When BaS (Fm-3m) at ambient pressure is measured, the volume is 32.58 Å³/atom (diffraction). According to r2SCAN, B1 BaS (at 1.5 GPa) has a volume of 32 Å³ per atom.
According to MACE-MPA-0 (machine-learned potential), Ga2B3N3As2 (Cm) has a volume of 11 Å³ per atom.
At the LDA level, Y2Ga2AlInN6 (P1, #1) (uniaxial strain ε = +0.75% along [001]) shows a volume of 13 Å³ per atom.
In experiments on CdTiO3 (Pna21), the volume is 11.03 Å³/atom (diffraction). According to PBEsol, CdTiO3 (R3c, #161) has a volume of 11 Å³ per atom.
At the GFN1-xTB (tight binding) level, Si7Ge3Sn4 (Imm2, #44) (uniaxial strain ε = +1% along [010]) shows a volume of 25 Å³ per atom.
At the r2SCAN level, In3P2As (P3m1, #156) shows a volume of 27 Å³ per atom.
According to PBEsol, SnMgGe2N4 (Cm, #8) has a volume of 13 Å³ per atom.
In experiments on Bi (R-3m), the volume is 34.99 Å³/atom (4 K, diffraction). According to r2SCAN, rhombohedral Bi has a volume of 37 Å³ per atom.
Experimentally, TaMn2 (P63/mmc) has a volume of 13.26 Å³/atom (diffraction). At the PBEsol level, TaMn2 (P63/mmc) shows a volume of 13 Å³ per atom.
At the TPSS level, Ni5Ge3 (C2/c) (+2% uniaxial strain along [001]) shows a volume of 12 Å³ per atom.
At the MACE-MPA-0 (machine-learned potential) level, PbHfO2S (P4/mmm, #123) shows a volume of 18 Å³ per atom.
At the PET-OMAD-S (machine-learned potential) level, GeC7 (P-43m, #215) shows a volume of 7 Å³ per atom.